Simulation summary

O₆ReW (P4/mmm), +0.75% biaxial strain in the (001) plane by DFT (PBE) -> DOS within ~0.2 eV of EF 0.174 states/eV per atom, E_strain 2.909 meV atom⁻¹, avg. in-plane stress (+ = tension) 4.663 GPa
LaO₃Sc (P2/m) by MACE-MPA-0 (machine-learned potential) -> average volume per atom 14.3 A^3/atom; vs expt.: LaO3Sc (Pnma): volume = 13.31 Å³/atom (diffraction)
PtOSe (P3m1) by rVV10 (remark: doubtful: the gap is so narrow that the bands may be crossed or inverted) -> computed energy band gap 0.03 eV
Se₂SnZn (P4mm) by rev-vdW-DF2 -> lowest zone-centre optic mode frequency (negative when imaginary) 41.82 cm⁻¹
ReSSe (P6̄m2) by optB88-vdW (remark: doubtful: it includes the strain energy of another functional's geometry) -> ΔHf -0.24 eV/atom
HfSe₆SnZr (P3m1) by HSE06@PBE -> computed Eg^dir 1.841 eV
GePt₄Si₃ (Cm), +2.25% shear strain between [100] and [001] by DFT (PBEsol) -> DOS within ~0.4 eV of EF 0.248 states/eV per atom, E_strain 2.354 meV atom⁻¹, τ 2.184 GPa
Zn2HfSnO6 (R3) by DFT (PBEsol) -> electron effective mass 0.27 m₀